Calculated properties

DFT-r2SCAN predicts that the (110) surface of cubic potassium germanium fluoride (8.7 Å film) has an ionization potential of 9.05 eV. DFT-r2SCAN gives the (110) surface of Sc3Zn2Ga (P4/mmm, No. 123) (9.3 Å film) an average nearest-neighbor distance of 2.841 Å, an extent of the slab's atomic coordinates along the surface normal of 7.247 Å and a minimum interatomic distance of 2.824 Å. DFT (LDA) gives hafnium incorporated on the barium sublattice in cubic barium zirconium oxide (1 in 8) (remark: doubtful: the moment doesn't fit the electron count, so bands are partly filled on this k-mesh) a calculated maximum gap around the Fermi energy of 3.272 eV and a calculated electronic gap between occupied and empty levels of 0.000 eV. When undoped BaZrO3 (perovskite, Pm-3m) is measured, the band gap is 5.0 eV (powder, optical spectroscopy). DFT-HSE06 gives Mn2IrN (P-6m2, No. 187) a calculated band gap of 0.00 eV. MACE-MPA-0 (machine-learned potential) gives iron incorporated on the zinc sublattice (site 2 of 6) in MgZn6Se5Te2 (R3m, No. 160) (1 in 18) a ΔE_sub of 1.48 eV. DFT-r2SCAN predicts that antimony incorporated on the tin sublattice in Ti2Sn (P6_3/mmc, No. 194) (6.25% Sb) has a mean density of states in a window of roughly ±0.4 eV centred on EF of 0.838 states/eV per atom. DFT-r2SCAN predicts that bismuth incorporated on the sulfur sublattice (site 1 of 2) in Pb5S2SeTe2 (C2, No. 5) (1 in 6) has a ΔE_sub of 2.18 eV. DFT-r2SCAN gives Al2PSb (I-42d) an atomic volume of 24.6 Å3/atom. DFT-PBEsol gives the (10-10) surface of Au2Cu3InSn6 (P-3m1) (7.4 Å film) (remark: doubtful) a mean density of states in a window of roughly ±0.2 eV centred on EF of 0.400 states/eV per atom. rev-vdW-DF2 predicts that the (010) surface of La2AlSi (Pmc2_1, No. 26) (6.1 Å film) has a mean density of states in a window of roughly ±0.2 eV centred on EF of 1.216 states/eV per atom. AM05 predicts that Sn2GeTeSe3 (Cm) (remark: doubtful: it includes the strain energy of another functional's geometry) has a formation energy referenced to the C2/m phases of Sn2GeTe4 and Sn2GeSe4 of 10.94 meV atom⁻¹. PET-OMAD-S (machine-learned potential) gives the (10-11) surface of TiAg2 (P6/mmm, No. 191) (6.7 Å film) an E_surf of 1.41 J/m^2. sX-LDA predicts that the (11-20) surface of GeHfO3 (R3m) (5.8 Å film) has an ionization potential of 6.76 eV. MACE-MPA-0 (machine-learned potential) predicts that PdAgS4 (P2/c, No. 13) (remark: doubtful: it relaxed to a cell whose proportions differ from the given one's by over 8%) has an atomic volume of 21.0 Å3/atom. DFT-HSE06 gives the (110) surface of GaInAs2 (Pmc21) (3.6 Å film) an E_surf of 0.41 J/m^2. DFT-r2SCAN predicts that antimony incorporated on the germanium sublattice (site 2 of 2) in Co2GeSi (R3, No. 146) (1 in 8) has a lattice parameter a of 6.354 Å, a unit-cell edge length c of 15.74 Å, an average distance from the dopant site to its 13 nearest neighbors of 2.666 Å and a volumetric strain based on volume per atom of 1.981 %.